| Formula | Symmetry | Case | Functional | Computed band gap [eV] | experimental value |
|---|---|---|---|---|---|
| K2H4SnS2O10 | P-1 | - | r2SCAN | 3.73 | - |
| Co3Pt2PdNi2 | Pmmm | - | LDA | 0.00 | - |
| N | C2/c | at p = 6 GPa | DD-r²SCANH | 12.33 | N2 (Pa-3): optical gap 8.5 eV (film, 6 K, VUV absorption) |
| Sc5In4Sn | P4/mmm | on the lattice of Sc5In4Ga | OFR2 | 0.00 | - |
| LaPdPtGe2 | I-4m2 | keeping the CaPdPtGe2 lattice | HSE06 | 0.00 | - |
| C8H7BrO2 | P-1 | at p = 6 GPa | LDA | 1.85 | - |
| Pd2Cu7Sn3 | Imm2 | - | HISS | 0.00 | - |
| V2GaGe | P63/mmc | - | r²SCAN+SOC | 0.00 | - |
| ordered Hg0.75Zn0.25S0.5Se0.5 | P3m1 | under uniaxial strain of +1% in the [1-100] direction, other dimensions fixed | LDA | 0.00 | - |
| VCu | P4/mmm | keeping the VNi lattice | r²SCAN+SOC | 0.00 | - |
| CdOsBr6 | R-3 | - | vdW-DF-cx | 0.00 | - |
| InPS2Se2 | P1 | - | DD-r²SCANH | 3.17 | - |
| C6F4I2 | P21/c | - | HSE06+D3 | 4.03 | - |
| VWMoMn | P42/mmc | under uniaxial strain of +1% in the [001] direction, other dimensions fixed | r2SCAN | 0.00 | - |
| ordered Ga0.5Al0.5P0.625As0.375 | Pmm2 | - | PBEsol | 1.29 | - |
| RbLi2SbCl6 | R-3 | - | DD-RSH-CAM | 5.54 | - |
| Sr2TeBr2 | R-3m | - | HSE06+D3 | 3.70 | - |
| C6F4Br2 | P21/c | - | r²SCAN+D3(BJ) | 3.51 | - |
| As2Se3 | C2/m | +2% [010] uniaxial strain | vdW-DF2 | 0.56 | unstrained As2Se3 (amorphous): optical gap 1.8 eV (bulk glass) |
| CrSnS2 | R-3m | up-up-down magnetic order | HSE06 | 0.00 | - |
| Bi2InSbTe6 | Pm | - | r²SCAN+rVV10 | 0.19 | - |
| ordered Cd0.4Hg0.6S0.4Se0.6 | Cm | (100) plane strained biaxially by -3.6%, remaining dimensions unchanged | PBEsol | 0.00 | - |
| Zr3RuZn2 | P4/mmm | - | PBEsol | 0.00 | - |
| Ti4VAl3 | I4/mmm | keeping the Ti4VGa3 lattice | HSE06 | 0.00 | - |